With DFT-HSE06, we obtain for SrYNO [P4/mmm, No. 123] a calculated direct gap Eg,dir of 1.637 eV.

Calculations on ordered GaP₀.₇₅As₀.₂₅ [P4̄3m, No. 215] (in the Ga₄P₃Sb lattice) with TASK yield a calculated direct gap Eg,dir of 2.154 eV.

Calculations on lead hafnate [R3m, No. 160] with DFT-HSE06 yield a calculated direct gap Eg,dir of 4.157 eV. As measured, PbHfO3 (perovskite, Pbam) has a band gap of 3.4 eV (optical measurement).

Calculations on magnesium metavanadate [Amm2, No. 38] with vdW-DF3-opt2 yield a calculated direct gap Eg,dir of 2.031 eV.

Calculations on WZ indium phosphide (uniaxially strained by -0.8% along [112̄0]) with DFT-HSE06 yield a calculated direct gap Eg,dir of 1.416 eV, an energy relative to the unstrained structure of 0.495 meV/atom and an axial stress under uniaxial loading (tensile positive) of -0.774 GPa. In the lab, InP (P63mc) shows a band gap of 1.42 eV (nanostructure, 300 K, photoluminescence).

With mBEEF, we obtain for BeHg₃TeS₃ [R3m, No. 160] (uniaxially strained by -2.4% along [11̄00]) a calculated direct gap Eg,dir of 0.858 eV.

Calculations on monoclinic hafnium oxide [P2₁/c, No. 14] ([100]–[010] shear strain: +4.5%) with HISS+SOC yield a calculated direct gap Eg,dir of 6.592 eV. Experimentally, unstrained HfO2 (monoclinic, P21/c) has a smallest direct gap of 5.61 eV (powder, 300 K, diffuse reflectance).

Calculations on RbKZrF₆ [P312, No. 149] with DFT-HSE06 yield a calculated direct gap Eg,dir of 9.052 eV.

Calculations on barium germanate [R3̄, No. 148] (biaxially strained by +1% in the (112̄0) plane, cell otherwise fixed) with DFT-HSE06 yield a calculated direct gap Eg,dir of 5.237 eV.

With DFT-HSE06, we obtain for ordered Cd₀.₆Zn₀.₄Se₀.₄Te₀.₆ [Imm2, No. 44] ((010)-plane biaxial strain: +1%) a calculated direct gap Eg,dir of 1.422 eV, an energy relative to the unstrained structure of 1.504 meV/atom and a mean in-plane stress (negative in compression) of 0.797 GPa.

Calculations on SrCo₂P₂ [P3₂21, No. 154] with DFT-HSE06 yield a calculated direct gap Eg,dir of 0.887 eV.

Calculations on Na2TlInF6 [R3] with CAM-B3LYP yield a calculated direct gap Eg,dir of 8.441 eV.

Calculations on CdI2-type silicon disulfide with HSE06+D3(BJ) yield a calculated direct gap Eg,dir of 2.894 eV.

With DSH, we obtain for IrBiTe [P213] a calculated direct gap Eg,dir of 1.029 eV.

With TASK, we obtain for calcium fluoride [Fm3̄m, No. 225] a calculated direct gap Eg,dir of 10.52 eV. Experiment gives it a smallest direct gap of 11.7 eV (fluorite, single crystal, Γ15-Γ1 interband transition, above exciton peak, reflection spectra).

Calculations on In₇P₂As₃Sb₂ [R3m, No. 160] (uniaxially strained by -1.5% along [11̄00]) with PBE0+SOC yield a calculated direct gap Eg,dir of 0.339 eV.